First-principles data

| formula | space group | case | method | calculated smallest direct gap [eV] | expt. |
|---|---|---|---|---|---|
| trigonal ordered GaTe0.125Se0.875 | P3m1 | -0.8% equibiaxial strain in (0001) | HSE06@PBE | 1.233 | - |
| MnPSe3 | R-3 | +3% shear strain between [11-20] and [1-100] | LDA | 0.930 | unstrained MnPSe3 (R-3): optical gap = 2.27 eV (at an unstated temperature, by optical absorption) |
| orthorhombic MgCdSSe | Pmm2 | - | HSEsol | 2.543 | - |
| Mo2S2SeTe | P3m1 | -2% biaxial strain in the (0001) plane | GW (G₀W₀@PBE) | 1.561 | - |
| orthorhombic Ba2ZrTiO6 | Pmm2 | at a pressure of 3 GPa | PBEsol | 2.690 | - |
| ScB3N4 | Pm | - | rev-vdW-DF2 | 0.895 | - |
| orthorhombic ZrGeO4 | Cmmm | ε_[100] = +2%, uniaxial | PBEsol | 1.292 | - |
| Sn2SO | - | 2D sheet, ε_biax = -2% in plane | HSE06@PBE | 1.986 | - |